Calculated properties

Q: What does rev-vdW-DF2 give for Al$_2$Te$_2$S$_3$ (C2/m, no. 12)?
A: The atomic volume is 26 Å3/atom.

Task: estimate the PBEsol result for W$_8$Ta$_2$Al (C2/m, no. 12).
Answer: atomic volume 16 Å3/atom

Task: estimate the PBEsol result for Al4InGaP4As2 (Cm) (+3% uniaxial strain along [001]).
Answer: atomic volume 22 Å3/atom

Task: estimate the r2SCAN result for Ni$_4$Al$_3$ (I4/mmm, no. 139).
Answer: atomic volume 12 Å3/atom

Q: What does PET-MAD-S 1.6 (machine-learned potential) give for Mg5BeSSe5 (R3)?
A: The atomic volume is 24 Å3/atom.

Q: What does PBEsol give for CuAu$_2$PO$_4$ (P1, no. 1)?
A: The atomic volume is 15 Å3/atom.

Q: What does PET-OMat-S (machine-learned potential) give for Al$_2$In$_2$PAs$_3$ (Cmmm, no. 65) (at p = 8 GPa)?
A: The atomic volume is 19 Å3/atom.

Task: estimate the r2SCAN result for NbSe (Cmcm, no. 63).
Answer: atomic volume 18 Å3/atom

When C4H12Br6O4Ta2 (P-1) at ambient pressure is measured, the volume is 14.38 Å³/atom (100 K, diffraction).
Task: estimate the rVV10 result for C4H12Br6O4Ta2 (P-1) (at 0.5 GPa).
Answer: atomic volume 14 Å3/atom

Task: estimate the rVV10 result for PdNbTaS$_6$ (Cm, no. 8).
Answer: atomic volume 20 Å3/atom

Q: What does HSE12s+SOC give for Zn$_5$Hg$_2$S$_7$ (I-4m2, no. 119)?
A: The atomic volume is 21 Å3/atom.

Q: What does r2SCAN give for NiPtZr$_2$Si$_4$ (Cmc2$_1$, no. 36) (ordered, space group Cmc21, 50% unlike pairs)?
A: The atomic volume is 16 Å3/atom.

Q: What does r2SCAN give for BiAlO3 (R-3c)?
A: The atomic volume is 11 Å3/atom.

Q: What does r2SCAN give for Bi$_2$CoZr$_3$Hf$_3$ (P-62m, no. 189) (biaxial ε$_∥$ = +1%, (0001) plane)?
A: The atomic volume is 22 Å3/atom.

Q: What does HSE06 give for Na$_2$CsSb (R-3m, no. 166)?
A: The atomic volume is 39 Å3/atom.

In experiments on unstrained Pb3O4 (P42/mbc), the volume is 18.20 Å³/atom (293 K, diffraction).
Task: estimate the r²SCAN+rVV10 result for Pb$_3$O$_4$ (Pbam, no. 55) (under uniaxial strain of +1% in the [100] direction).
Answer: atomic volume 17 Å3/atom

Task: estimate the PBEsol result for NiV$_4$ (Fmmm, no. 69).
Answer: atomic volume 12 Å3/atom

Q: What does EAM (force field) give for Cu$_2$W$_3$Ta (Cmmm, no. 65) (under uniaxial strain of +3% in the [010] direction) (remark: doubtful: it relaxed to a cell whose proportions differ from the given one's by over 8%)?
A: The atomic volume is 16 Å3/atom.

Q: What does r2SCAN give for AlGaCu$_2$S$_4$ (I-4, no. 82) (under uniaxial strain of +3% in the [110] direction)?
A: The atomic volume is 19 Å3/atom.

Task: estimate the MACE-MPA-0 (machine-learned potential) result for Bi$_2$AlGa (Aem2, no. 39).
Answer: atomic volume 33 Å3/atom

Experiment gives Ni2La3O6 (I4/mmm) a volume of 13.83 Å³/atom (298 K, diffraction).
Task: estimate the r2SCAN result for Ni$_2$La$_3$O$_6$ (I4/mmm, no. 139).
Answer: atomic volume 14 Å3/atom

Task: estimate the optPBE-vdW result for ScHf$_2$Mg$_2$ (I4/mmm, no. 139).
Answer: atomic volume 22 Å3/atom

Q: What does LDA give for FeBa$_2$O$_5$ (I4mm, no. 107) (parallel spins)?
A: The atomic volume is 15 Å3/atom.

Q: What does LDA give for Ti2NbMn3 (P4/mmm) (-1.5% uniaxial strain along [001])?
A: The atomic volume is 13 Å3/atom.

Q: What does r2SCAN give for AlGa$_3$Au$_2$Ca$_2$ (Cm, no. 8) (at p = 8 GPa)?
A: The atomic volume is 18 Å3/atom.

Q: What does r2SCAN give for ZnPdSrAs$_2$ (I-4m2, no. 119)?
A: The atomic volume is 21 Å3/atom.

Task: estimate the rev-vdW-DF2 result for WSn3S7Te (Pm).
Answer: atomic volume 23 Å3/atom

Q: What does r2SCAN give for PbPd$_7$ (Fm-3m, no. 225) (at p = 8 GPa)?
A: The atomic volume is 15 Å3/atom.

Q: What does HSE06 give for PtSeO$_4$ (Cmcm, no. 63)?
A: The atomic volume is 12 Å3/atom.

Q: What does PBEsol give for Zn2Hg3SSe4 (R3m)?
A: The atomic volume is 26 Å3/atom.

Task: estimate the r²SCAN+rVV10 result for Nb8Cr (I4/mmm).
Answer: atomic volume 17 Å3/atom

Task: estimate the PBEsol result for MoWSi$_3$C$_5$ (R3m, no. 160) (biaxial ε$_∥$ = -3%, (0001) plane).
Answer: atomic volume 11 Å3/atom